Compound & Space group & System & Method & Remark & Calculated band gap [eV] & measured \\
\hline
SrCeO3 & Pnma & - & hybrid DFT (HSE06) & - & 4.29 & - \\
cubic Pt7 Rh1 & Fm$\bar{3}$m, no. 225 & - & DFT (r2SCAN) & - & 0.00 & - \\
orthorhombic As2 Ca3 Pt1 & Pnma, no. 62 & - & hybrid DFT (HSE06) & - & 0.39 & - \\
tetragonal Mg5 S4 Se1 & I4/mmm, no. 139 & - & DD-RSH-CAM with spin-orbit coupling & - & 4.03 & - \\
alpha-Sr3(PO4)2 & R-3m & - & hybrid DFT (HSE06) & - & 7.54 & - \\
ilmenite-type MnTiO$_3$ & - & - & r2SCANh & - & 3.09 & - \\
Pt2Mo-type VNi2 & Immm & - & r2SCAN+rVV10 & - & 0.00 & - \\
trigonal Cd5 Se4 Te1 & P3m1, no. 156 & - & r2SCANh & - & 0.96 & CdSe0.8Te0.2 (alloy, P63mc): band gap = 1.56 eV (film, optical absorption) \\
TlInS$_2$-III & - & - & HSE06 with spin-orbit coupling & - & 0.75 & TlInS2 (monoclinic layered, C2/c): band gap = 2.23 eV (300 K, optical measurements) \\
monoclinic I4 K2 Zn1 & P2$_1$/m, no. 11 & - & hybrid DFT (HSE06) & - & 4.19 & - \\
orthorhombic F5 K2 Pd1 & Cmcm, no. 63 & - & hybrid DFT (HSE06) & - & 2.96 & - \\
AgCuHgGeS4 & I-4 & - & hybrid DFT (HSE06) & - & 1.07 & - \\
monoclinic Ga2 Se5 & C2/m, no. 12 & - & hybrid DFT (HSE06) & - & 1.53 & - \\
BaGeS3 & P21/c & - & hybrid DFT (HSE06) & - & 3.46 & - \\
Li7O2Br2Cl & I4/mmm & - & an optimally tuned hybrid with spin-orbit coupling & - & 7.60 & - \\
NaNbS2 & P63/mmc & - & HSE06 with spin-orbit coupling & - & 1.14 & - \\
Ca5Sn2As6 & Pbam & - & hybrid DFT (HSE06) & - & 0.82 & - \\
rhombohedral Au4 La3 & R$\bar{3}$, no. 148 & - & DFT (r2SCAN) & - & 0.00 & - \\
monoclinic O4 Y2 & C2/m, no. 12 & - & DD-r2SCANH with spin-orbit coupling & - & 6.90 & - \\
triclinic Ag1 Ir7 N16 & P1, no. 1 & - & hybrid DFT (HSE06) & - & 0.00 & - \\
Ho12Si5S28 & P1 & - & hybrid DFT (HSE06) & 4f levels left out & 2.72 & - \\
BaLa2MgO5 & Immm & - & r2SCAN+rVV10 & - & 2.96 & - \\
tetragonal Pd2 Sb1 & I4/mmm, no. 139 & - & DFT (r2SCAN) & - & 0.00 & - \\
hexagonal Al1 C6 Ga2 Zr4 & P6$_3$/mmc, no. 194 & ISPIN = 1 & DFT (r2SCAN) & - & 0.00 & - \\
monoclinic N3 Sc2 Y1 & C2/m, no. 12 & - & TASK & - & 0.87 & - \\
monoclinic Bi7 S48 Sb24 Ti1 & Cm, no. 8 & - & hybrid DFT (HSE06) & - & 1.45 & - \\
Pb16CuZr12Ti3O48 & P1 & - & hybrid DFT (HSE06) & - & 0.00 & - \\
tetragonal Ag1 In2 Sb1 Te2 & I$\bar{4}$m2, no. 119 & - & HSE06+D3 & - & 0.63 & - \\
orthorhombic Sb1 Se1 Zr1 & Immm, no. 71 & - & HSE06 with spin-orbit coupling & - & 0.00 & - \\
rhombohedral Al1 As1 O3 & R$\bar{3}$, no. 148 & - & DD-r2SCANH with spin-orbit coupling & - & 6.45 & - \\
tetragonal Bi1 In7 K2 & P4mm, no. 99 & - & HSE06 with spin-orbit coupling & - & 0.00 & - \\
Sr8Zr7RuO24 & P-1 & - & r2SCAN0 & - & 3.33 & - \\